monoclinic CaCdF2Cl2 (P2/m); LC-ωPBE (remark: doubtful: it includes the strain energy of another functional's geometry); formation energy referenced to the R-3m phases of CdFCl and CaFCl -5.691 meV/atom
tetragonal Pt3Cu (P4/mmm); GGA-PBEsol; 300 K lattice-scattering resistivity in the basal plane 10.17 μΩ·cm; phonon contribution to the c-axis resistivity at 300 K 12.19 μΩ·cm; λe-ph 0.417; electronic mean free path at T = 300 K 6.178 nm
CdZrO3 (Pnma); HSE; theoretical Eg 4.16 eV
rhombohedral Ti3Co2PtGe3 (R32); SCAN+rVV10 (remark: doubtful: it includes the strain energy of another functional's geometry); heat of formation -0.74 eV atom⁻¹
Hg4Se3Te (R3m), +1.2% biaxial strain in the (11-20) plane; r²SCAN; theoretical Eg 0.00 eV
tetragonal Fr2NaScBr2Cl4 (I4/mmm), constrained to the Fr2AgScBr2Cl4 lattice; GGA-PBEsol; εs 8.0
w-BN (P63mc), +1% biaxial strain in the (11-20) plane; non-SCC DFTB (tight binding); cell volume per atom 6.5 Å3/atom [observed: unstrained BN (F-43m): volume 5.91 Å³/atom (diffraction)]
orthorhombic ordered WGe0.25Si1.75 (Pmm2); GGA-PBEsol; Debye temperature from elastic constants 596.4 K
In5As2Sb3 (Imm2), -1.5% biaxial strain in the (001) plane; GGA-PBEsol; theoretical Eg 0.00 eV [observed: unstrained InAs0.4Sb0.6 (alloy, F-43m): optical gap 0.1 eV (298 K, approximate composition of gap minimum; may be raised by Moss-Burstein shift, optical absorption)]
tetragonal ordered La3Zn2Al0.5Ga0.5 (I4/mmm); HISS; theoretical Eg 0.00 eV
monoclinic NaZrO3 (C2/m); GGA-PBEsol; cell volume per atom 13.2 Å3/atom
AgCaScF6 (P3); r²SCAN; lowest zone-center optical phonon frequency (negative if imaginary) 22.39 cm^-1; average ε∞ 2.852; zero-frequency electronic refractive index (directional average) 1.689; birefringence (ne − no) 0.037
hexagonal NaAlSbH (P63mc); HSE; theoretical Eg 2.19 eV
3R β-CuCNS, uniaxial [11-20] strain of +1%; r²SCAN; cell parameter a 3.783 Å; length of lattice vector c 16.36 Å; calculated density 2.965 g/cm3; average nearest-neighbor distance 1.469 Å; shortest center-to-vertex distance in the S coordination polyhedron 1.662 Å; longest S bond length in the first coordination shell 1.662 Å [observed: unstrained CuCNS (β, 3R, R3m): a = 3.856, c = 16.453 Å (single crystal, X-ray diffraction); unstrained CuCNS (phase not stated): density 2.8 g/cm³]
rhombohedral GaAlNP (R3m); MACE-MPA-0 (machine-learned potential); heat of formation -0.46 eV atom⁻¹
orthorhombic ordered In0.6Ga0.4P0.2As0.8 (Imm2); HSE; theoretical Eg 0.71 eV
rhombohedral RbKO (R-3m); HSE; heat of formation -0.94 eV atom⁻¹
tetragonal BeAg2TiS4 (I-42m); LDA; heat of formation -0.78 eV atom⁻¹
tetragonal LaZrPd2 (P4/mmm); LDA (remark: doubtful: it includes the strain energy of another functional's geometry); heat of formation -0.64 eV atom⁻¹
Mg8SeSTe6 (Pm), +1% uniaxial strain along [010]; r2SCAN+D3(BJ); theoretical Eg (direct) 3.155 eV
TiPtAl (P63/mmc), -1.2% uniaxial strain along [11-20]; PET-MAD-S 1.6 (machine-learned potential); energy relative to the unstrained structure 1.226 meV/atom; σ_uniaxial (tensile > 0) -2.217 GPa
cubic Rb3RhH6 (Fm-3m); GGA-PBEsol; εs 8.3
tetragonal NbPd2Cu (P4/mmm); TPSS; electronic DOS in a window of about ±0.2 eV centered on the Fermi energy 1.867 states/eV per atom; mean Fermi speed 1.995 10⁵ m/s
cubic AgLaYAl (F-43m); LAK; heat of formation -0.34 eV atom⁻¹
tetragonal Sc4TiN4 (I4/m); r²SCAN; heat of formation -1.90 eV atom⁻¹
rhombohedral NaNCO (R3m); r²SCAN; theoretical Eg 5.00 eV
WMo2Ta (P4/mmm), on the lattice of WMo2Cr; r²SCAN; electronic DOS in a window of about ±0.2 eV centered on the Fermi energy 0.409 states/eV per atom; mean Fermi speed 8.233 10⁵ m/s
tetragonal La4ZrPb3O4 (I4mm); MACE-MPA-0 (machine-learned potential); lowest zone-center optical phonon frequency (negative if imaginary) -46.96 cm^-1
HfZrSi2As2 (P4mm); GGA-PBEsol; GH 90.32 GPa; VRH-averaged elastic modulus E 221.2 GPa; stiffness matrix element C11 243.6 GPa; stiffness matrix element C12 74.76 GPa; stiffness matrix element C13 77.75 GPa; stiffness matrix element C33 256.4 GPa
orthorhombic TaV5Pd4 (Cmmm); rev-vdW-DF2 (remark: doubtful: it includes the strain energy of another functional's geometry); formation energy referenced to the I4/mmm phases of Ta3Pd2 and V3Pd2 51.66 meV/atom
tetragonal Ag2HgSiTe4 (I-42m); r²SCAN; cell volume per atom 31.6 Å3/atom
MgCu2GeTe4 (I-42m); r2SCAN+D3(BJ); theoretical Eg 0.36 eV